hybrid DFT (HSE06) run on A15 V₃Sb finished: volume = 14 Å³ per atom [lab value: volume = 15.07 Å³/atom (diffraction)]
DFT (PBEsol) run on cubic NbRu₃ (space group Pm3̄m), on the lattice of NbNi3 finished: density of states within about 0.2 eV of the Fermi level = 0.848 states/eV per atom, mean Fermi velocity = 6.217 10⁵ m/s
DD-r2SCANH run on In4Se3S (space group R3m) finished: calculated band gap = 1.6 eV
DFT (PBEsol) run on monoclinic BaSiP₂O₈ (space group C2/m), -1% uniaxial strain along [010] finished: static dielectric constant = 9
DFT (PBEsol) run on trigonal TaV₃Si₂C₂ (space group P3m1) finished: bulk modulus = 220 GPa
DFT (PBEsol) run on rhombohedral SrCu (space group R3̄m) finished: density of states within about 0.2 eV of the Fermi level = 0.560 states/eV per atom, mean Fermi velocity = 4.791 10⁵ m/s
MACE-MPA-0 (machine-learned potential) run on VTiSi (space group I4/mmm) (remark: without LO-TO splitting) finished: highest zone-center phonon frequency = 372 cm⁻¹
HSEsol run on tetragonal Sc₈Zr₂MgZn (space group I4/mmm) finished: volume = 23 Å³ per atom
DFT (r2SCAN) run on orthorhombic Ca₃GeF₂ (space group Cmcm) finished: volume = 21 Å³ per atom
DFT (PBEsol) run on monoclinic Ca₆SeTe₅ (space group C2/m) finished: mean electronic relative permittivity = 6.731, long-wavelength refractive index (mean over directions) = 2.595
HSEsol run on tetragonal InGa₄P₅ (space group I4̄m2), on the lattice of InGa4As5 finished: calculated smallest direct gap = 1.355 eV
DFT (r2SCAN) run on tetragonal La₂Mn₂O₃S₂ (space group I4/mmm) finished: mean electron effective mass = 0.75 electron masses